Computed values

Within DFT-HSE06, Mg2InAsN4 [Pmn21] is found to have a net magnetic moment μ of 0.00 μB per atom.
A (11-1) slab of K3Bi2 [C2/c] was studied in r2SCAN+rVV10, where its surface energy γ equals 0.28 J/m².
In the lab, BaAg2SnS4 (I222) shows a band gap of 1.77 eV (powder, UV-Vis-NIR diffuse reflectance). BaAg2SnS4 [P3121] was studied in DFT-HSE06, where its theoretical bandgap energy equals 1.96 eV.
Within BEEF-vdW, GAG garnet is found to have a maximum local moment m_max of 6.84 Bohr magnetons, a magnetisation μ_0M of 0.00 T and a ferromagnetic stabilization energy relative to the lowest competing magnetic order of -1 meV per magnetic atom.
Within the study of a defect in DD-RSH-CAM (with r2SCAN's lattice and size correction), Ge vacancy in GeSi3 [P-4m2] is found to have a defect acceptor ionization energy E_A − E_V from DD-RSH-CAM of 0.70 eV, an absolute offset of the deepest germanium vacancy level from the nearest band edge with the DD-RSH-CAM hybrid functional of 0.19 eV and a donor level below the CBM (DD-RSH-CAM) of 0.74 eV.
Y3TaPt12 [P4/mmm] was studied in DFT-r2SCAN, where its volume per atom equals 16.8 Å³/atom.
CdBeS2 [Pna21] was studied in r2SCAN+rVV10, where its theoretical bandgap energy equals 3.03 eV.
Within DFT-r2SCAN, Nd2Mn4Ir13 [R3m] (remark: 4f moments left out) is found to have a net magnetic moment μ of 0.16 μB per atom.
HgInPSe [R3m] was studied in a search for surface states (r2SCAN+rVV10), where its theoretical extent of unoccupied surface states into the band gap equals 0.00 eV, its theoretical band gap narrowing due to occupied surface states equals 0.00 eV and its theoretical energy range of the band gap covered by surface states equals 0.00 eV.
In experiments on Tl2GeSe3 (P-1), the density is 6.81 g/cm³ (triclinic, X-ray density). Within DFT-r2SCAN, Tl2GeSe3 [P-1] is found to have a theoretical density of 6.52 g/cm^3, a decomposition energy ΔE_d (compound minus competing phases) of -2 meV/atom and an E_coh of 3.05 eV per atom.
Within r2SCANh, Ba8CdSn7O16 [Cm] is found to have a net magnetic moment μ of 0.00 μB per atom.
Within DFT-r2SCAN, BaCuGa [P-6m2] is found to have a bulk elastic modulus of 42 GPa.
BST 50/50 (BaSrTi2O6) [P4/mmm] was studied in RPA on RPBE's orbitals, for r2SCAN+rVV10's lowest face, where its γ_RPA equals 1.25 J/m².
Within a search for surface states (r2SCAN+rVV10), DyAgTe2 [P-421m] (remark: 4f levels left out) is found to have a theoretical extent of unoccupied surface states into the band gap of 0.00 eV, a theoretical band gap narrowing due to occupied surface states of 0.00 eV and a theoretical energy range of the band gap covered by surface states of 0.00 eV.
DyCd5 [Cmmm] was studied in DFT-r2SCAN, where its theoretical density equals 8.86 g/cm^3, its decomposition energy ΔE_d (compound minus competing phases) equals 26 meV/atom and its N(E_F) equals 0.41 per eV per atom.
Within DFT-r2SCAN, ordered UGa0.5Al1.5 [R-3m] is found to have a ΔH_f of -0.30 eV per atom.
HoOF [R-3m] was studied in DD-r2SCANH (remark: 4f levels left out), where its theoretical bandgap energy equals 8.33 eV.
A (0001) slab of Ta2Ni3Ru3 [P-6m2] (sites: 2) was studied in the study of adsorption in the RPA (on RPBE's orbitals and structures), where its ΔE_RPA(top − best non-top site) for CO equals 0.30 eV.
Within DFT-r2SCAN, a (011) slab of La2In3Sn3 [Pmmm] is found to have a surface energy γ of 0.75 J/m².
Within DFT-r2SCAN, CuSbTe [Pnma] is found to have a theoretical bandgap energy of 0.00 eV.
Within the study of doping limits (r2SCAN+rVV10, against HSE06's band edges), antimony tritelluride (Sb2Te3) [R-3m] is found to have an n-type Fermi-level pinning position below the conduction band edge of 0.207 eV and a p-type Fermi level limit above E_v of -0.54 eV.
Within r2SCAN+U ΔSCF, scaled to measurement, Sr2SiS4 [P21/m] (site: Sr1) is found to have a lowest Ce³⁺ 4f–5d absorption energy of 3.19 eV and an emission energy E_em of the 5d → 4f transition of Ce³⁺ of 2.82 eV.
Within r2SCAN+rVV10, the (30-1) surface of Cd2Si2BiP3 [C2] is found to have a surface energy γ of 0.73 J/m².
Within r2SCAN+U+rVV10, BaNi2(AsO4)2 [R-3] is found to have a modulus of elasticity in shear of 48 GPa and an E-modulus of 120 GPa.
Ru5Rh4 [I4/mmm] was studied in DFT-PBEsol, where its volume per atom equals 13.4 Å³/atom.
TiPtGa [P63/mmc] was studied in DFT-r2SCAN, where its bulk elastic modulus equals 170 GPa.
Within the study of adsorption in HSE06+D4 (starting from r2SCAN's structures), a (110) slab of BaSrZnWO6 [F-43m] is found to have an energy of adsorption of OH from the D4-corrected HSE06 hybrid functional of 0.65 eV.
Within DFT-r2SCAN, Zn3Ti2O7 [Cmc21] is found to have a theoretical bandgap energy of 2.96 eV.
Within r2SCAN+rVV10, ScTe [P63/mmc] is found to have a net magnetic moment μ of 0.00 μB per atom.
Co3AgN [Pm-3m] was studied in DFT-r2SCAN, where its ΔH_f equals 0.10 eV per atom.
KPbP [P63mc] was studied in the study of doping limits (r2SCAN+rVV10, against HSE06's band edges), where its n-type Fermi-level pinning position below the conduction band edge equals -0.43 eV, its p-type Fermi level limit above E_v equals -0.47 eV and its larger of the n-type and p-type doping limits equals -0.43 eV.
Li9CaMg3 [C2/m] was studied in DFT-r2SCAN, where its bulk elastic modulus equals 18 GPa.